Calculated properties

At the DFT (r2SCAN) level, MgSc8In22TcS48 [R3] shows a volume of 21.9 Å³/atom.
According to DFT (r2SCAN), η-carbide-type Ti4Cu2O has a volume of 13.2 Å³/atom. Experiment gives it a volume of 13.35 Å³/atom (diffraction).
At the r2SCAN+rVV10 level, aluminum arsenate [P2/c] shows a volume of 8.8 Å³/atom. In experiments on AlAsO4 (P3121), the volume is 13.63 Å³/atom (293 K, diffraction).
At the DFT (r2SCAN) level, CaTa2O4 [Pmm2] shows a volume of 12.4 Å³/atom.
At the r2SCAN+rVV10 level, GaAl2As3 [Cmc21] shows a volume of 22.7 Å³/atom.
According to r2SCAN+rVV10, germanium monosulfide [P213] has a volume of 22.4 Å³/atom. As measured, GeS (Pnma) has a volume of 20.48 Å³/atom (diffraction).
According to DFT (r2SCAN), La4Y8Ni8Cu4Si20SeS3 [Fmm2] has a volume of 17.2 Å³/atom.
At the DFT (r2SCAN) level, magnesium tetraboride [Pnma] shows a volume of 8.9 Å³/atom. Experimentally, it has a volume of 9.04 Å³/atom (diffraction).